Ga$_3$BN$_4$ in Cm, #8 / r2SCANh / theoretical band gap 3.57 eV
Na4GaAl2Si3O12I in Cc, (010) surface / r²SCAN / ionization energy 5.71 eV
Sr6BiAl(BO3)6 in R-3 / Meep, on r2SCAN with the gap of HSE06 / efficiency of a flat lens's zone at 365 nm 39 %
Ga$_2$VO$_4$ in Imma, #74 / Boltzmann equation in the hybrid HSE06 (remark: without scattering by spins) / ratio of the best direction's lattice thermal conductivity to the worst's at 300 K by the Boltzmann equation in HSE06 1.06 / lattice thermal conductivity in its worst direction at 300 K by the Boltzmann equation in HSE06 24.74 W/(m K) / mean lattice thermal conductivity in HSE06 at 300 K 25.26 W/(m K)
In4As3Se in I-42m / linear response in r2SCAN / electron-phonon coupling λ 0.36
HfZr2C2 in C2/m / r²SCAN / shear modulus 114 GPa / Young's modulus 279 GPa
CdAlSbTe in Pca21 / r²SCAN / static dielectric constant 11.2
Au$_2$TeS$_2$(10$\bar{1}$) slab in C2/m, #12 / r2SCAN+rVV10 / surface energy 0.34 J/m2
scheelite-type silver perrhenate / r2SCAN+rVV10 / density 7.36 g/cm³ / energy above competing phases -151 meV/atom / cohesive energy 5.19 eV/atom; vs experiment: density 7.05 g/cm³ (298 K)
K3ScSi2O7 in P63/mmc / PBE0 / theoretical least direct gap 6.00 eV / density 2.93 g/cm³ / energy above competing phases -37 meV/atom
zinc cyanamide in I$\bar{4}$2d, #122 / PBE0 / volume 13.4 Å³/atom; vs experiment: volume 13.16 Å³/atom (293 K, diffraction)
Ca$_2$Bi in I4/mmm, #139 / Meep, on r2SCAN with the gap of HSE06 / contrast of the mask's dense lines 93.5 % / mask's difference in best focus between two pitches 11.7 nm
HgZnSeS in R3m / strained cells' stresses (r2SCAN+rVV10) / longitudinal modulus, as AMSET was given it 91 GPa
CdPo in F-43m, (211) surface / r²SCAN / surface energy 0.30 J/m2
La$_2$O$_2$(O$_2$) in C2/m, #12 / r2SCANh / electronic permittivity 3.89 / lowest optical vibration at Γ 103 cm⁻¹ / highest vibration at Γ, with the longitudinal shift 911 cm⁻¹
NaCdBi in Pnma, #62 / r2SCAN+rVV10, with independent particles / film's extinction coefficient k at 193 nm 1.87 / film's refractive index n at 193 nm 0.67
LiMgAlF$_6$ in P321, #150 / Boltzmann equation in r2SCAN+rVV10 / share of the lattice thermal conductivity that is tunnelling between modes at 300 K by the Boltzmann equation in r2SCAN 14.83 % / ratio of the best direction's lattice thermal conductivity to the worst's at 300 K by the Boltzmann equation in r2SCAN 1.02 / lattice thermal conductivity in its worst direction at 300 K by the Boltzmann equation in r2SCAN 6.14 W/(m K) / mean width of the phonons, as a share of their frequency, at 300 K by the Boltzmann equation in r2SCAN 1.84 % / mean lattice thermal conductivity in r2SCAN with dispersion forces at 300 K 6.19 W/(m K)
Au6Hg5 in P63/mcm / r²SCAN / net magnetic moment 0.00 μB/atom
rock-salt BaTe in Fm-3m, temperature: 300, grain: 50, mass of: Te, mass: 209.0 / Boltzmann equation in r2SCAN, with Te's mass set to 209 / share of the lattice thermal conductivity that is tunnelling between modes at 300 K by the Boltzmann equation in r2SCAN, with one element's mass changed 0.52 % / share of the heat-carrying phonons' scattering that is by four-phonon collisions at 300 K by the Boltzmann equation in r2SCAN, with one element's mass changed 17.5 % / free path beyond which half of the heat is carried at 300 K by the Boltzmann equation in r2SCAN, with one element's mass changed 33.9 nm / lattice thermal conductivity along a at 300 K by the Boltzmann equation in r2SCAN, with one element's mass changed 6.16 W/(m K) / lattice thermal conductivity along b at 300 K by the Boltzmann equation in r2SCAN, with one element's mass changed 6.16 W/(m K) / lattice thermal conductivity along c at 300 K by the Boltzmann equation in r2SCAN, with one element's mass changed 6.16 W/(m K)
thortveitite-type magnesium pyroarsenate / HSE / theoretical band gap 5.52 eV
Ga2TiO5 in Pnma / r²SCAN / formation energy -2.37 eV/atom
La$_2$PtGa in Amm2, #38, spin-orbit: if heavy / Eliashberg theory (on r2SCAN's linear response, with PBEsol's spin-orbit correction) / coherence length without defects in r2SCAN, with any correction for spin-orbit coupling 40 nm / spread of the superconducting gap over the Fermi surface in r2SCAN, with any correction for spin-orbit coupling 43 % / product of λ and the phonons' mean square energy 87.7 meV²
Y$_3$RhO$_6$ in R$\bar{3}$, #148 / HSE / theoretical band gap 3.87 eV
Cu$_2$MgSiS$_4$ in Pmn2$_1$, #31, element: S, hole: whole / r2SCAN, with a whole hole / first inflection of the S K edge with a whole hole 2471.9 eV / first peak of the S K edge with a whole hole 2475.4 eV / cross-section at the first peak of the S K edge with a whole hole 0.148 Mb / tallest peak of the S K edge with a whole hole 2475.4 eV